compound	space group	functional	remark	top zone-centre optical mode [cm-1]	lab value
Na2TiTeO6	R3	r2SCANh	without LO-TO splitting	720	-
BaZn(BO3)F	P-6	r2SCAN	without LO-TO splitting	1252	-
LuVO₃	Pnma	r2SCAN+U	without LO-TO splitting	658	-
CuAlSnSe₄	I4̄	r2SCANh	without LO-TO splitting	364	-
tetradymite (Bi2Te2S)	R-3m	r2SCAN+rVV10	without LO-TO splitting	203	-
NaTaN₂	R3̄m	HSE06	without LO-TO splitting	689	-
LiNi₂H₃P₄O₁₄	Cc	r2SCAN+U	without LO-TO splitting	3085	-
MgZnO₂	P3m1	r2SCAN	without LO-TO splitting	541	-
Rb₂AgLuF₆	I4/m	HSE06	without LO-TO splitting	493	-
Cd(C₅H₃O₂N₂)(N₃)	P2₁/c	r2SCAN+D4	without LO-TO splitting	3205	-
Y₃GaO₆	Cmc2₁	HSE06	without LO-TO splitting	684	-
Y₉AlGe₃S₂₁	R3	r2SCAN	without LO-TO splitting	425	-
Mg₂SnGeP₄	I4̄	r2SCAN	without LO-TO splitting	381	-
magnesium orthogermanate	Cmc2₁	r2SCAN0	without LO-TO splitting	793	Mg2GeO4 (Fd-3m): highest zone-centre phonon 777 cm⁻¹ (powder, Raman)
BaMgO₂	P3₁21	B3LYP	without LO-TO splitting	619	-
Mg₃MnTe₄	P4̄m2	r2SCAN	without LO-TO splitting	287	-